Simulation summary

[PET-OMat-S (machine-learned potential)] CuHfTi2 [P4/mmm, no. 123] (remark: without LO-TO splitting): highest-frequency Γ mode without LO–TO splitting = 222 cm^-1
[GGA-PBEsol] Ca2MgAg4Cd3 [P-4m2] (remark: without LO-TO splitting): highest-frequency Γ mode without LO–TO splitting = 227 cm^-1
[PET-OMat-S (machine-learned potential)] B3N4Sb [Amm2, no. 38] (remark: without LO-TO splitting): highest-frequency Γ mode without LO–TO splitting = 1771 cm^-1
[SevenNet-0 (machine-learned potential)] CaCl5Ti [C2/c, no. 15] (remark: without LO-TO splitting): highest-frequency Γ mode without LO–TO splitting = 290 cm^-1
[r²SCAN+D3(BJ)] tetragonal CHN [I4mm], at 0.5 GPa (remark: without LO-TO splitting): highest-frequency Γ mode without LO–TO splitting = 3200 cm^-1
[PET-OMat-S (machine-learned potential)] NpP [Pm-3m] (remark: without LO-TO splitting): highest-frequency Γ mode without LO–TO splitting = 183 cm^-1
[PET-OMat-S (machine-learned potential)] Fe3Pt4Si [I4/mmm, no. 139] (remark: without LO-TO splitting): highest-frequency Γ mode without LO–TO splitting = 298 cm^-1
[GAM] RbTlSc2Te4 [P-6m2] (remark: without LO-TO splitting): highest-frequency Γ mode without LO–TO splitting = 213 cm^-1
[EAM (force field)] Ti6MoAl5 [Cmmm] (remark: without LO-TO splitting): highest-frequency Γ mode without LO–TO splitting = 284 cm^-1
[rVV10] C8H7ClO2Ru [P-1, no. 2] (remark: without LO-TO splitting): highest-frequency Γ mode without LO–TO splitting = 3186 cm^-1
[rVV10] C4H3Cl2NS [P21/c], at 3 GPa (remark: without LO-TO splitting): highest-frequency Γ mode without LO–TO splitting = 3187 cm^-1
[r²SCAN+D3(BJ)] C6H8N2O2 [P21/c, no. 14] (remark: without LO-TO splitting): highest-frequency Γ mode without LO–TO splitting = 3190 cm^-1
[PET-MAD-S 1.6 (machine-learned potential)] BaMoS3 [Pm-3m, no. 221] (remark: without LO-TO splitting): highest-frequency Γ mode without LO–TO splitting = 361 cm^-1
[MACE-MPA-0 (machine-learned potential)] ordered In2.5Ga0.5Se4 [I-4, no. 82] (remark: without LO-TO splitting): highest-frequency Γ mode without LO–TO splitting = 216 cm^-1
[HSE] NbCoNO [P4/nmm] (remark: without LO-TO splitting): highest-frequency Γ mode without LO–TO splitting = 728 cm^-1
[SevenNet-l3i5 (machine-learned potential)] NbCrPt6 [P4/mmm] (remark: without LO-TO splitting): highest-frequency Γ mode without LO–TO splitting = 177 cm^-1
[GGA-PBEsol] AgCl6FrKLu [F-43m, no. 216] (remark: without LO-TO splitting): highest-frequency Γ mode without LO–TO splitting = 301 cm^-1
[HSE] MnSTe [F-43m] (remark: without LO-TO splitting): highest-frequency Γ mode without LO–TO splitting = 503 cm^-1
[PET-OMat-S (machine-learned potential)] CN4Nb5 [R-3m, no. 166] (remark: without LO-TO splitting): highest-frequency Γ mode without LO–TO splitting = 652 cm^-1
[GGA-PBEsol] CsSbSn [P63mc, no. 186] (remark: without LO-TO splitting): highest-frequency Γ mode without LO–TO splitting = 166 cm^-1
[PET-MAD-S 1.6 (machine-learned potential)] Ag3F6Rb [Cmmm, no. 65] (remark: without LO-TO splitting): highest-frequency Γ mode without LO–TO splitting = 443 cm^-1
[PET-OMat-S (machine-learned potential)] In2Sn5 [R-3m] (remark: without LO-TO splitting): highest-frequency Γ mode without LO–TO splitting = 93 cm^-1
[GGA-PBEsol] FeGa5 [I4/mcm, no. 140] (remark: without LO-TO splitting): highest-frequency Γ mode without LO–TO splitting = 334 cm^-1
[MACE-MPA-0 (machine-learned potential)] FeMn3Ni6Pd2 [Pmm2, no. 25] (remark: without LO-TO splitting): highest-frequency Γ mode without LO–TO splitting = 250 cm^-1
[GGA-PBEsol] Be2HgTe3 [Imm2, no. 44] (remark: without LO-TO splitting): highest-frequency Γ mode without LO–TO splitting = 461 cm^-1
[GGA-PBEsol] YAG (YAG) [Ia-3d, no. 230] (remark: without LO-TO splitting): highest-frequency Γ mode without LO–TO splitting = 847 cm^-1 [measured: highest zone-centre phonon = 857 cm⁻¹ (garnet, powder, 300 K, Raman spectroscopy)]
[rev-vdW-DF2] ReSSe [P3m1] (remark: without LO-TO splitting): highest-frequency Γ mode without LO–TO splitting = 362 cm^-1
[GGA-PBEsol] Al4AsP2Sb [P3m1, no. 156] (remark: without LO-TO splitting): highest-frequency Γ mode without LO–TO splitting = 424 cm^-1
[MACE-MPA-0 (machine-learned potential)] Ga2STi6 [Fm-3m, no. 225] (remark: without LO-TO splitting): highest-frequency Γ mode without LO–TO splitting = 441 cm^-1
[PET-OMat-S (machine-learned potential)] Co4Ni3 [I4/mmm, no. 139] (remark: without LO-TO splitting): highest-frequency Γ mode without LO–TO splitting = 268 cm^-1
[SevenNet-l3i5 (machine-learned potential)] BaZnSn3 [I4mm] (remark: without LO-TO splitting): highest-frequency Γ mode without LO–TO splitting = 127 cm^-1
[GGA-PBEsol] C2MoSi [P-4m2, no. 115] (remark: without LO-TO splitting): highest-frequency Γ mode without LO–TO splitting = 721 cm^-1